AuTlTe2 (I-4m2) (-0.75% biaxial strain in the (001) plane) was studied in DFT-PBEsol, where its cell volume per atom equals 28 A^3/atom.
ordered WS$_{0.75}$Se$_{1.25}$ (Cm) (-3% strain applied along the [010] axis) was studied in PBE+D3(BJ), where its maximum first-shell Se–neighbour separation r$_{max}$ equals 2.549 angstrom and its mean ε$_{trans}$ equals 0.482 %.
GeSi$_{2}$N$_{4}$ (P2$_{1}$/m) (biaxial ε$_{∥}$ = +1%, (010) plane) was studied in HSE06@PBE, where its theoretical lowest direct bandgap equals 5.131 eV.
Within DFT-HSE06, cobalt(II) telluride (P6$_{3}$/mmc) is found to have a theoretical band-gap energy of 0.0 eV.
Within GLLB-SC, orthorhombic tridymite (SiO2) (C2221) (+3% uniaxial strain along [010], other dimensions held) is found to have a CBM effective mass of 0.60 m_e. Measurements on SiO2 (amorphous) find an electron mass of 0.5 m_e (film, tunnelling effective mass, thermally grown thin oxide, Fowler-Nordheim tunnelling).
Within EAM (force field), beta-cobalt aluminide (biaxial ε$_{∥}$ = +0.5%, (001) plane) is found to have an E(ε) − E(0) of 0.102 meV per atom and an avg. in-plane stress (+ = tension) of 0.259 GPa.
Within revPBE, Ba2InNbO6 (P4/mmm) (+2% biaxial strain in the (001) plane) is found to have a CBM effective mass of 0.45 m_e.
Within DFT-PBE, lithium niobite (LiNbO$_{2}$) (+1% equibiaxial strain in (11-20), other strain components zero) is found to have a theoretical lowest direct bandgap of 1.591 eV.
BaCrSb$_{2}$ (I4/mmm) was studied in DFT (LDA) (remark: doubtful: it includes the strain energy of another functional's geometry), where its formation energy per atom equals -0.4 eV/atom.
rock-salt BaSe (Fm-3m) was studied in HSE06@PBE, where its theoretical band-gap energy equals 2.8 eV. As measured, it has a band gap of 3.7 eV.
Within MACE-MPA-0 (machine-learned potential), GdLaO$_{3}$ (P3m1) is found to have a cell volume per atom of 16 A^3/atom.
NbZr2O6 (I4/mmm) was studied in SevenNet-0 (machine-learned potential), where its formation energy per atom equals -3.0 eV/atom.
Mn$_{2}$AlSb (P2$_{1}$) (+2% strain applied along the [001] axis) was studied in DFT-PBE, where its DOS near E$_{F}$ (about ±0.2 eV) equals 0.529 states/eV per atom, its near-E$_{F}$ spin polarization equals -39.34 %, its maximum atom-resolved spin moment equals 2.434 μ_B, its E(ε) − E(0) equals 2.603 meV per atom and its tension-positive uniaxial stress equals 2.785 GPa.
Within DFT-PBE, ordered Hf$_{0.25}$Zr$_{0.75}$N (P4/mmm) is found to have a lattice constant a of 3.241 angstrom, a length of lattice vector c of 9.156 angstrom, a density of 8.776 g cm⁻³ and a nearest-neighbor distance averaged over all atoms of 2.273 angstrom.
ZrGe$_{2}$SiO$_{8}$ (C2/m) was studied in DFT-HSE06, where its theoretical lowest direct bandgap equals 4.373 eV.
Within HSE06@PBE, Tl$_{2}$ZnZrS$_{4}$ (C2/m) is found to have a theoretical lowest direct bandgap of 2.003 eV.
TiZrO4 (Cmmm) was studied in DFT-r2SCAN, where its cell volume per atom equals 12 A^3/atom.
Within DFT-PBEsol, ScIn$_{3}$O$_{6}$ (P-3m1) is found to have a lattice constant a of 3.494 angstrom, a length of lattice vector c of 12.33 angstrom, a density of 6.181 g cm⁻³ and a nearest-neighbor distance averaged over all atoms of 2.111 angstrom.
In$_{3}$GaSe$_{3}$S (P3m1) (biaxial ε$_{∥}$ = -0.5%, (0001) plane) was studied in PBE+D3(BJ), where its CBM effective mass equals 0.09 m_e.
Within DFT-PBE, an isolated sheet of cadmium fluoride (uniaxial strain ε$_{xx}$ = +0.8%, x ∥ shortest lattice vector) (remark: doubtful) is found to have a hole effective mass m$_{h}$* harmonically averaged over directions of 1.885 m_e.
YLuAl2O6 (P-3m1) was studied in mBJ, where its CBM effective mass equals 0.46 m_e.
Within PET-MAD-S 1.6 (machine-learned potential), rock-salt rubidium hydride (Fm-3m) (biaxial ε$_{∥}$ = +1.5%, (001) plane) is found to have a lowest optical phonon frequency at Γ (imaginary shown as negative) of 401.3 1/cm.
NiAuMg$_{2}$ (P4/mmm) was studied in PET-OMAD-S (machine-learned potential) (remark: doubtful: it relaxed to a cell whose proportions differ from the given one's by over 8%), where its cell volume per atom equals 15 A^3/atom.
Cd3STe2 (I4/mmm) was studied in DFT-r2SCAN, where its DOS near E$_{F}$ (about ±0.2 eV) equals 0.175 states/eV per atom.
Ta$_{3}$Ti$_{3}$C$_{4}$ (P3m1) was studied in DFT-PBEsol, where its density equals 9.721 g cm⁻³, its nearest-neighbor distance averaged over all atoms equals 2.121 angstrom, its lattice constant a equals 3.091 angstrom, its length of lattice vector c equals 15.17 angstrom and its mean first-shell distance at the Ta site equals 2.177 angstrom.
Within SevenNet-0 (machine-learned potential), monoclinic BaBiO3 (C2/m) is found to have a cell volume per atom of 17 A^3/atom. In experiments on it, the volume is 16.42 Å³/atom (diffraction).
Within PBE+U, Na$_{2}$VOF$_{5}$ (P3$_{1}$) is found to have a lattice constant a of 5.457 angstrom and a length of lattice vector c of 14.02 angstrom.
ZrSn3O8 (P3m1) was studied in DFT (LDA) (remark: doubtful: it includes the strain energy of another functional's geometry), where its formation energy per atom equals -1.9 eV/atom.
ordered K$_{0.75}$Na$_{0.25}$Hg$_{2}$ (P3m1) was studied in DFT-PBE, where its cell volume per atom equals 31 A^3/atom.
HfSSe (P-3m1) (P-3m1 configuration, 38% heteroatomic pairs) was studied in r2SCAN+D3(BJ), where its density equals 6.783 g cm⁻³, its nearest-neighbor distance averaged over all atoms equals 2.588 angstrom, its lattice constant a equals 3.683 angstrom and its length of lattice vector c equals 24.14 angstrom.
AuInPtSn (F-43m) was studied in rev-vdW-DF2, where its DOS near E$_{F}$ (about ±0.2 eV) equals 0.512 states/eV per atom and its ⟨v$_{F}$⟩ equals 8.524 10⁵ m/s.
tin dioxide (P4$_{2}$/nmc) was studied in DFT-PBE (remark: doubtful), where its hole effective mass m$_{h}$* harmonically averaged over directions equals 1.078 m_e.